{"formula": "wurtzite boron monophosphide", "sg": "P63mc", "case": "+1.5% equibiaxial strain in (10-10)", "xc": "GGA-PBEsol", "cell volume per atom [Å³ per atom]": 11.9, "experiment": "unstrained BP (F-43m): volume 11.77 Å³/atom (diffraction)"}
{"formula": "Ir3Ru", "sg": "I4/mmm", "xc": "LDA", "cell volume per atom [Å³ per atom]": 13.7}